Simulation summary

At the PBEsol level, VCo2Sn in Fm-3m shows a cell volume per atom of 13 A^3/atom. In the lab, it shows a volume of 13.46 Å³/atom (diffraction). According to HSE06, Ga6AlN2As5 in Cm has a cell volume per atom of 19 A^3/atom. At the LDA level, Ge4SnSe2Te3 in R3m (remark: doubtful: the gap is so narrow that the bands may be inverted) shows an electron effective mass of 0.31 m0. According to PBEsol, laitakarite (Bi4Se3) in R-3m has a formation energy of -0.3 eV atom⁻¹.